{"compound": "Ge₆Si₅Ta", "space_group": "P4̄m2", "system": "at 6 GPa", "method": "DFT (PBEsol)", "volume [Å^3/atom]": 20.4}
{"compound": "C₅Si₃Ti₂", "space_group": "P3m1", "method": "DFT (PBEsol)", "volume [Å^3/atom]": 11.3}
{"compound": "AlGa₂O₆Sc", "space_group": "Cm", "system": "+4.5% biaxial strain in the (001) plane", "method": "DFT-LDA", "volume [Å^3/atom]": 11.1}
{"compound": "InAlAsSb", "space_group": "Pmm2", "method": "DFT (PBE)", "volume [Å^3/atom]": 29.7}
{"compound": "NbO₆Pb₂Sc", "space_group": "Pmm2", "system": "+0.5% uniaxial strain along [010]", "method": "MACE-MPA-0+D3(BJ) (machine-learned potential)", "volume [Å^3/atom]": 14.1}
{"compound": "CdMgO₄Zn₂", "space_group": "P3m1", "method": "DFT (PBE)", "volume [Å^3/atom]": 13.4}
{"compound": "HfWN2", "space_group": "P-6m2", "method": "optB88-vdW", "volume [Å^3/atom]": 10.9}
{"compound": "BeSiN2", "space_group": "P-6m2", "method": "DFT-LDA", "volume [Å^3/atom]": 9.2, "measured": "BeSiN2 (Pna21): volume 8.36 Å³/atom (diffraction)"}
{"compound": "O₂PbSn", "space_group": "P4/nmm", "method": "DFT-LDA", "volume [Å^3/atom]": 17.8}
{"compound": "CsKH6SnO6", "space_group": "R3", "method": "r2SCAN meta-GGA", "volume [Å^3/atom]": 11.7}
{"compound": "SbScSeTe₂", "space_group": "P2₁/m", "system": "-3% biaxial strain in the (001) plane", "method": "PBE+D3(BJ)", "volume [Å^3/atom]": 27.9}
{"compound": "Co2AgCu2", "space_group": "R-3m", "method": "DFT (PBEsol)", "volume [Å^3/atom]": 12.1}